When tetragonal Ni<sub>5</sub>Mg<sub>2</sub>B<sub>2</sub>Ge in P4/mbm is calculated with PBE, the volume is 11 Å³/atom.
We ran GFN1-xTB (tight binding) on monoclinic ordered Sn<sub>0.5</sub>Ge<sub>0.5</sub> in P2/c and found that its volume is 20 Å³/atom.
When trigonal ordered In<sub>0.75</sub>Al<sub>0.25</sub>N in P3m1 is calculated with SevenNet-l3i5 (machine-learned potential), the volume is 15 Å³/atom.
We ran rev-vdW-DF2 on orthorhombic PbO in Pmn2<sub>1</sub> (+1.6% (010) biaxial strain) and found that its volume is 19 Å³/atom. Experiment gives unstrained PbO (P4/nmm) a volume of 19.84 Å³/atom (diffraction).
We ran PBE on tetragonal NiCo<sub>2</sub>Si<sub>6</sub> in I4/mmm (-1% (100) biaxial strain) and found that its volume is 13 Å³/atom.
We ran LDA on monoclinic ordered HgTe<sub>0.5</sub>S<sub>0.5</sub> in Cm and found that its volume is 29 Å³/atom.
When AlGa2N3 in Imm2 (at 8 GPa) is calculated with PET-OMat-S (machine-learned potential), the volume is 11 Å³/atom.
We ran PBEsol on trigonal ordered Sc<sub>0.25</sub>Ga<sub>0.5</sub>Al<sub>0.25</sub>N in P3m1 and found that its volume is 12 Å³/atom.
We ran SevenNet-l3i5 (machine-learned potential) on Zn2As2O7 in C2/m and found that its volume is 12 Å³/atom. When Zn2As2O7 (C2/c) is measured, the volume is 12.13 Å³/atom (240 K, diffraction).
When trigonal GaBPAs in P3m1 (-2.4% (0001) biaxial strain) is calculated with r2SCAN, the volume is 16 Å³/atom.
When orthorhombic MoWTaTi in Cmm2 (-0.8% (010) biaxial strain) is calculated with PBE, the volume is 16 Å³/atom.
When CeRhHg2In3 in P-4m2 is calculated with MACE-MPA-0 (machine-learned potential), the volume is 24 Å³/atom.
We ran PBE+D3(BJ) on Cs3Bi in Fm-3m (at 2 GPa) and found that its volume is 43 Å³/atom.
We ran PBEsol on thenardite (Na2SO4) in Fddd (+1.5% biaxial strain in the (001) plane) and found that its volume is 13 Å³/atom. In experiments on unstrained Na2SO4 (Fddd), the volume is 12.67 Å³/atom (diffraction).
When lithium niobite (NbLiO<sub>2</sub>) (+1% (0001) biaxial strain) is calculated with MACE-MPA-0 (machine-learned potential), the volume is 10 Å³/atom. When unstrained NbLiO2 (P63/mmc) is measured, the volume is 9.66 Å³/atom (diffraction).
We ran r2SCAN on tetragonal TaSiAs in P4/nmm (+1% (001) biaxial strain) and found that its volume is 16 Å³/atom. Experiment gives unstrained TaSiAs (P4/nmm) a volume of 16.03 Å³/atom (diffraction).